DFT results

Q: What does GGA-PBEsol give for neutral antisite lithium on the aluminum sublattice in LiAlBr4 (space group Cmmm, No. 65) (48-atom supercell) (remark: doubtful: the moment doesn't fit the electron count, so bands are partly filled on this k-mesh)?
A: The net spin moment of the cell is 1.27 μB and the largest spin moment on one atom is 0.109 μB.

Task: estimate the PET-MAD-S 1.6+D3(BJ) (machine-learned potential) result for a two-dimensional (2D) nanosheet of orthorhombic SiP2 (space group Pbam, No. 55) (2-layer-thick film).
Answer: cleavage energy 0.34 J/m²

Q: What does GGA-PBEsol give for the (100) surface of Cd2ZnSe3 (space group I-4m2) (4.3 Å film)?
A: The ionization energy is 5.74 eV.

Task: estimate the WC result for Si2GeO6 (space group C2) (remark: doubtful: it includes the strain energy of another functional's geometry).
Answer: energy of mixing from SiO2 and GeO2 in the P3221 structure 10.87 meV/atom

Q: What does PET-OMAD-S+D3(BJ) (machine-learned potential) give for Ga8Te3Se3S2 (space group Pm, No. 6)?
A: The volume is 24.1 Å³ per atom.

Task: estimate the r2SCAN+rVV10 result for NaMoSO(11-20) surface (space group R3m, No. 160) (slab thickness = 4.6 Å) (remark: doubtful: the cells may differ in a second way, such as a distortion that only some of them made, so their differences needn't come from the stated change).
Answer: density of states within about 0.2 eV of the Fermi level 0.461 states/eV per atom

Task: estimate the vdW-DF-C09 result for ZnSiCS (space group R3m).
Answer: density of states within about 0.2 eV of the Fermi level 0.216 states/eV per atom and mean Fermi velocity 3.464 10⁵ m/s

Q: What does GGA-PBEsol give for an aluminum-for-silicon substitution in TaGeSi (space group P3_212, No. 153) (with 16.7% aluminum)?
A: The density of states within about 0.4 eV of the Fermi level is 0.299 states/eV per atom.

Task: estimate the r²SCAN result for the (11-20) surface of HfNbCN (space group R3m) (8.0 Å film).
Answer: density of states within about 0.2 eV of the Fermi level 0.372 states/eV per atom

Q: What does GGA-PBE give for a neutral vacancy on the nitrogen sublattice (site 3 of 3) in Ti3HfCN3 (space group R3m, No. 160) (32-atom supercell)?
A: The mean outward shift of the defect site's first shell of neighbours is 0.086 Å and the largest shift of a host atom is 0.088 Å.

Task: estimate the RPBE result for PbSnTe2(110) surface (space group P4/mmm, No. 123) (slab thickness = 13.0 Å) (remark: doubtful: it includes the strain energy of another functional's geometry).
Answer: surface energy -0.04 J/m²

Task: estimate the GGA-PBE result for ScGaN2(11-20) surface (space group R-3m, No. 166) (slab thickness = 4.6 Å).
Answer: ionization energy 3.79 eV

Task: estimate the HSE06@PBE result for Na2PdC2(11-20) surface (space group P-3m1, No. 164) (slab thickness = 8.9 Å).
Answer: calculated band gap 1.64 eV
Measurements on bulk Na2PdC2 (P-3m1) find a smallest direct gap of 2.09 eV (powder, diffuse reflectance).

Q: What does GGA-PBEsol give for a (100) film of HfTiSi2 (about 7 Å thick (on the ordered crystal's own axes))?
A: The work function is 3.83 eV.

Q: What does rev-vdW-DF2 give for a two-dimensional (2D) nanosheet of Cr2Se2Te (space group R3m, No. 160) (layer count 1)?
A: The mean distance to the nearest neighbour is 2.579 Å, the height between the outermost atoms is 6.106 Å and the lattice constant a is 3.661 Å.

Q: What does MACE-MPA-0 (machine-learned potential) give for Hf4TiSnSiGeO16 (space group Pmmm, No. 47)?
A: The formation energy is -2.96 eV per atom.